* CaCdV2O7 in C2: r2SCAN+D3(BJ) formation energy -2.59 eV per atom
* (110) Nb5Mo4Cu surface in P4/mmm, 9.1 Å film: PBEsol work function 4.55 eV
* Fe2Pt2PdNi2 in C2/m: MACE-MPA-0 (machine-learned potential) (remark: without LO-TO splitting) highest zone-center phonon frequency 219 cm⁻¹
* (010) SrPt2As2 surface in P21/c, 8.9 Å film: mBEEF (remark: doubtful: the cells may differ in a second way, such as a distortion that only some of them made, so their differences needn't come from the stated change) work function 4.07 eV
* (10-10) Ti6Bi2P surface in P-62m, 18.8 Å film: r2SCAN surface energy 1.16 J/m²
* TiNbCSn in P-6m2, neutral C vacancy, 32-atom cell, from the pure elements: r2SCAN (remark: doubtful) formation energy 2.87 eV
* (010) BaAg5Zn2 surface in Immm, 3.8 Å film: r2SCAN (remark: doubtful) density of states within about 0.2 eV of the Fermi level 0.636 states/eV per atom
* Sc2Pd2Sn in P4/mbm: MS0 density of states within about 0.4 eV of the Fermi level 0.507 states/eV per atom
* Ca2PbBr6 in P-31m, (10-10) surface, 18.9 Å film: HSE06 calculated smallest direct gap 4.561 eV
* WSi in P4/nmm: HISS calculated band gap 0.00 eV
* Ruddlesden–Popper Sr3Ti2O7 in I4/mmm, P substituting for Ti, 1 in 8: mBEEF (remark: doubtful: it includes the strain energy of another functional's geometry) substitution energy 5.39 eV
* (110) Zr2AuAg surface in P4/mmm, 6.5 Å film: HSE06 density of states within about 0.2 eV of the Fermi level 0.763 states/eV per atom
* (101) BaSr2Fe2O6 surface in I4/mmm, 7.6 Å film: r2SCAN (remark: not the ground state) ionization potential 3.53 eV
* Cd3S2Se in Immm, neutral Cd vacancy (site 2 of 2), 30-atom cell, from the pure elements: HSE06 (remark: doubtful: it includes the strain energy of another functional's geometry) formation energy 3.44 eV
* (10-10) NaIrS2 surface in P-3m1, 15.7 Å film: LDA (remark: doubtful: the gap is so narrow that the bands may be crossed or inverted) calculated band gap 0.14 eV
* Ta5Cu4Ge4 in P-1, neutral N interstitial, 26-atom cell: r2SCAN+SOC density of states within about 0.4 eV of the Fermi level 0.307 states/eV per atom
* beta-W: revTPSS (remark: doubtful: the average over energy may be far from the value at the Fermi level itself, and can even change the other way) density of states within about 0.4 eV of the Fermi level 0.430 states/eV per atom
* (11-20) K2Pb2AsSb surface in P3m1, 8.8 Å film: HISS ionization potential 3.01 eV
* Hf2TiS6, neutral S antisite on the Hf site in a sheet, 36-atom cell: r2SCAN (remark: doubtful) ionization potential 6.59 eV
* VMoN2 in P-6m2, Sb-on-vanadium substitution, 1 in 9: r2SCAN lattice constant a 2.831 Å, lattice constant c 5.550 Å, mean distance from the doped site to its 6 nearest neighbours 2.258 Å, change in volume per atom 3.466 %
* YCd3 in Immm: PET-OMat-S (machine-learned potential) volume 23.3 Å³ per atom [expt.: YCd3 (Fm-3m): volume 25.45 Å³/atom (diffraction)]
* Fe4PtPd in F-43m, Cr-on-Fe substitution, 1 in 16: r2SCAN (remark: doubtful) substitution energy 0.44 eV
* (010) BaCaZn surface in C2/m, 4.4 Å film: r2SCAN mean distance to the nearest neighbour 2.981 Å, distance between the film's outermost nuclei 2.787 Å, shortest distance between two atoms 2.430 Å
* TiMo2Si2Ge4 in C2: PET-OMat-S (machine-learned potential) transverse speed of sound in a polycrystal 3.874 km/s, elastic Debye temperature 518.0 K